Computed values

Task: estimate the DFT (r2SCAN) result for Sb3AsTe3 in R3m, rhombohedral.
Answer: calculated band gap 0.00 eV

Q: What does hybrid DFT (HSE06) give for Bi2Ga4O9 in Pbam, orthorhombic?
A: The calculated band gap is 4.20 eV.
In experiments on it, the band gap is 2.75 eV (powder).

Q: What does hybrid DFT (HSE06) give for LiAlGeS4 in I-4, tetragonal?
A: The calculated band gap is 3.83 eV.

Task: estimate the hybrid DFT (HSE06) result for BaCd2O3 in Cmcm.
Answer: calculated band gap 2.09 eV

Task: estimate the hybrid DFT (HSE06) result for Rb2TeBr6 in I4/m.
Answer: calculated band gap 2.68 eV
Experimentally, Rb2TeBr6 (Fm-3m) has an optical gap of 2.07 eV (powder, UV-visible absorption edge).

Task: estimate the hybrid DFT (HSE06) result for SrCd2Cl6 in P-31m, trigonal.
Answer: calculated band gap 5.30 eV

Task: estimate the r2SCAN+rVV10 result for ZnIn2SnP4 in I-42m, tetragonal.
Answer: calculated band gap 1.10 eV

Task: estimate the hybrid DFT (HSE06) result for GaAsO4 (gallium arsenate) in C2221, orthorhombic.
Answer: calculated band gap 5.44 eV

Q: What does DFT (r2SCAN) give for Fe4Al3 in I4/mmm, tetragonal?
A: The calculated band gap is 0.00 eV.

Q: What does r2SCAN+U give for Ce8Gd2O19 in P-4m2, tetragonal?
A: The calculated band gap is 2.14 eV.

Q: What does hybrid DFT (HSE06) give for Na3FeO3 in P21/c?
A: The calculated band gap is 3.77 eV.

Task: estimate the DFT (r2SCAN) result for Ti3CO2 in Fddd, orthorhombic.
Answer: calculated band gap 0.00 eV

Task: estimate the hybrid DFT (HSE06) result for Al11O15N in P1, triclinic.
Answer: calculated band gap 6.00 eV

Task: estimate the hybrid DFT (HSE06) result for Y3GeN2 in P63/mmc, hexagonal.
Answer: calculated band gap 0.00 eV

Task: estimate the hybrid DFT (HSE06) result for Gd3ScO6 in Ia-3, cubic.
Answer: calculated band gap 4.91 eV

Q: What does r2SCAN+rVV10 give for LiAgGa2Se4 in I-4, tetragonal?
A: The calculated band gap is 1.81 eV.
In the lab, Li0.5Ag0.5GaSe2 (alloy, I-42d) shows a band gap of 2.2 eV.

Task: estimate the DFT (r2SCAN) result for Ca5Si3 in I4/mcm, tetragonal.
Answer: calculated band gap 0.00 eV

Q: What does hybrid DFT (HSE06) give for AgBiSCl2 in Cmcm, orthorhombic?
A: The calculated band gap is 1.97 eV.

Task: estimate the an optimally tuned hybrid result for Li2Ti6O13 in C2/m.
Answer: calculated band gap 4.99 eV
When it is measured, the band gap is 3.52 eV (powder).

Task: estimate the r2SCAN+rVV10 result for NaBaTeF in P4/nmm, tetragonal.
Answer: calculated band gap 3.16 eV

Q: What does GW (G₀W₀@r2SCAN) give for Sr5Nb4O15 in P-3c1, trigonal?
A: The calculated band gap is 4.86 eV.
When it is measured, the band gap is 4.04 eV (powder, diffuse reflectance onset).

Q: What does hybrid DFT (HSE06) give for CaGeTe2 in Pm, monoclinic?
A: The calculated band gap is 1.32 eV.

Q: What does hybrid DFT (HSE06) give for Ti3Sn7O20 in Cmmm?
A: The calculated band gap is 3.70 eV.

Q: What does r2SCAN+rVV10 give for Sc2(SeO3)2(SeO4) in P21/c?
A: The calculated band gap is 4.49 eV.

Q: What does hybrid DFT (HSE06) give for CaC2 (calcium carbide) in I4/mmm, tetragonal?
A: The calculated band gap is 2.61 eV.

Task: estimate the GW (G₀W₀@r2SCAN) result for Ca4HgO5 in C2/m, monoclinic.
Answer: calculated band gap 3.29 eV

Task: estimate the DFT (r2SCAN) result for Hf3TlC2 in P63/mmc, hexagonal.
Answer: calculated band gap 0.00 eV

Task: estimate the HSE06 with spin-orbit coupling result for Pt2Bi3Sb in P21, monoclinic.
Answer: calculated band gap 0.00 eV

Task: estimate the DFT (r2SCAN) result for CaNb3O8 in Cm, monoclinic.
Answer: calculated band gap 0.00 eV

Task: estimate the GW (G₀W₀@r2SCAN) result for monoclinic barium bismuthate in C2/m, monoclinic.
Answer: calculated band gap 0.80 eV

Q: What does HSE06 with spin-orbit coupling give for Ag2PdO2 in Immm, orthorhombic?
A: The calculated band gap is 1.10 eV.

Q: What does r2SCAN+U give for K2Zr2O5 in Pnna, orthorhombic?
A: The calculated band gap is 4.53 eV.